Computed values

With MACE-MPA-0 (machine-learned potential), we obtain for the (100) surface of BaIr2As2 (space group I4/mmm) (4.0 Å film) a surface energy of 0.7 J/m².

With DFT-PBEsol, we obtain for TiCu2(010) (space group Cmcm, No. 63) (11.3 Å film) a mean distance to the nearest neighbour of 2.524 Å, a distance between the film's outermost nuclei of 9.279 Å and a shortest distance between two atoms of 2.476 Å.

In the lab, CdAs2 (I4122) shows a band gap of 1.0 eV (tetragonal). Calculations on CdAs2 (space group I4_122, No. 98) with DD-RSH-CAM yield a theoretical widest gap near the Fermi level of 0.928 eV and a theoretical gap between filled and empty levels of 0.928 eV.

With BEEF-vdW, we obtain for LaZnGa3 (space group I-4m2, No. 119) a density of states within about 0.4 eV of the Fermi level of 0.358 states/eV per atom.

With hybrid DFT (HSE06), we obtain for FeCo2(001) (space group C2/m, No. 12) (7.9 Å film) a density of states within about 0.2 eV of the Fermi level of 0.372 states/eV per atom, a spin polarisation near the Fermi level of -41.54 % and a largest spin moment on one atom of 3.201 μB.

Calculations on In substituting for Zn (next to 2 Cu, 4 Ir and 6 Zn) in Ir2CuZn5 (space group I4/mmm) (1 in 20) with DFT (LDA) yield a density of states within about 0.4 eV of the Fermi level of 0.373 states/eV per atom.

With r²SCAN+rVV10, we obtain for Pt2Pd8Sn (space group C2/m) a volume of 15 Å³ per atom.

With DFT-PBEsol, we obtain for Sc2Ge2Se5 (space group Cm, No. 8) (remark: doubtful) an electron effective mass of 0.64 electron masses.

With DFT-PBEsol, we obtain for As substituting for Sb in Ni9Zn2Sb (space group P4/mmm) (1 in 4) a density of states within about 0.4 eV of the Fermi level of 1.062 states/eV per atom, a spin polarisation near the Fermi level of -29.07 %, a net spin moment of the cell of 9.719 μB and a largest spin moment on one atom of 0.431 μB.

With TM, we obtain for a neutral Cu interstitial in Y4Sc3InN8 (space group R3m) (48-atom cell, from the pure elements) (remark: doubtful: it includes the strain energy of another functional's geometry) a formation energy of 4.1 eV.

Calculations on a neutral vacancy on the Au sublattice (4-fold site) in YAu2GaAl (space group P4/nmm, No. 129) (30-atom cell, from the pure elements) with r²SCAN+SOC (remark: doubtful: it includes the strain energy of another functional's geometry) yield a formation energy of 1.2 eV.

With hybrid DFT (HSE06), we obtain for TaPd11Sn4 (space group P4/mmm, No. 123) (middle pair) a theoretical gap between filled and empty levels of 0.000 eV.

With hybrid DFT (HSE06), we obtain for anti-ThCr2Si2-type Gd2BiO2(100) (7.7 Å film) a magnetic moment of 2.8 μB per atom.

Calculations on In5GaAs2Sb4 (space group C2, No. 5) with PET-MAD-S 1.6+D3(BJ) (machine-learned potential) yield a formation energy of -0.2 eV per atom.

With PET-MAD-S 1.6 (machine-learned potential), we obtain for LaScAgGa(110) (space group F-43m, No. 216) (10.1 Å film) a surface energy of 0.9 J/m².

With DFT-PBEsol, we obtain for TaRh2(010) (space group Cmcm, No. 63) (11.9 Å film) a work function of 4.7 eV.

With hybrid DFT (HSE06), we obtain for Cs2LiPO4 (space group Cmc2_1, No. 36) a theoretical widest gap near the Fermi level of 6.296 eV and a theoretical gap between filled and empty levels of 6.296 eV.

Calculations on ThNiSi(110) (space group I4_1md, No. 109) (5.7 Å film) with r²SCAN+rVV10 yield a work function of 3.6 eV.

With DFT-PBEsol, we obtain for a neutral Zr-on-In antisite in Zr7In (space group Fm-3m, No. 225) (32-atom cell) a density of states within about 0.4 eV of the Fermi level of 1.344 states/eV per atom.

With hybrid DFT (HSE06), we obtain for RuB(010) (space group Immm, No. 71) (12.3 Å film) a density of states within about 0.2 eV of the Fermi level of 0.316 states/eV per atom.

With DFT (r2SCAN), we obtain for a neutral vacancy on the Ru sublattice (12-fold site) in YRu6As4 (space group P-6m2, No. 187) (33-atom cell) a density of states within about 0.4 eV of the Fermi level of 0.548 states/eV per atom.

With DFT (LDA), we obtain for YScSb(100) (space group P4/nmm, No. 129) (4.3 Å film) a density of states within about 0.2 eV of the Fermi level of 1.847 states/eV per atom.

Calculations on TiRuO3 (space group R-3, No. 148) with GW (G0W0@r²SCAN) yield a theoretical widest gap near the Fermi level of 1.103 eV and a theoretical gap between filled and empty levels of 1.103 eV.

When Y2Ir2O7 (Fd-3m) is measured, a = 10.17 Å (295 K, powder X-ray diffraction). Calculations on Y2Ir2O7 (space group Fd-3m, No. 227) with DFT (r2SCAN) yield a lattice constant a of 10.16 Å.

Calculations on a neutral Hf self-interstitial in Hf2NbS3Te3 (space group P3m1, No. 156) (36-atom cell, from the pure elements) with MACE-MPA-0 (machine-learned potential) (remark: doubtful: it includes the strain energy of another functional's geometry) yield a formation energy of -1.5 eV.

With DFT (LDA), we obtain for Ba2Ca7 (space group P-31m) a density of states within about 0.2 eV of the Fermi level of 1.373 states/eV per atom.

With N12, we obtain for Pd2AgCuIn(11-20) (space group R3m, No. 160) (4.3 Å film) a density of states within about 0.2 eV of the Fermi level of 0.652 states/eV per atom.

With OFR2, we obtain for Ta replacing vanadium in V2CrB6 (space group P6/mmm, No. 191) (1 in 12) a density of states within about 0.4 eV of the Fermi level of 0.405 states/eV per atom, a spin polarisation near the Fermi level of 1.42 %, a net spin moment of the cell of 7.979 μB and a largest spin moment on one atom of 1.634 μB.

With AM05, we obtain for a neutral vacancy on the Sn sublattice in Sc3Ir2NiSn3 (space group P31m, No. 157) (27-atom cell) a density of states within about 0.4 eV of the Fermi level of 0.491 states/eV per atom.

Calculations on La2Cr2CSi2 (space group I4/mmm, No. 139) with DFT-PBEsol (remark: without LO-TO splitting) yield a highest zone-center phonon of 569 cm⁻¹.

Experimentally, undoped ZnMoO4 (P2/c) has a band gap of 3.17 eV (powder, diffuse reflectance). Calculations on P replacing Zn in beta-ZnMoO4 (1 in 4) with HISS yield a theoretical widest gap near the Fermi level of 3.026 eV, a theoretical gap between filled and empty levels of 3.026 eV, a net spin moment of the cell of 3 μB and a largest spin moment on one atom of 1.166 μB.

Calculations on Cd replacing Si in β1-Ni3Si (1 in 8) with DFT-PBEsol yield a density of states within about 0.4 eV of the Fermi level of 0.811 states/eV per atom.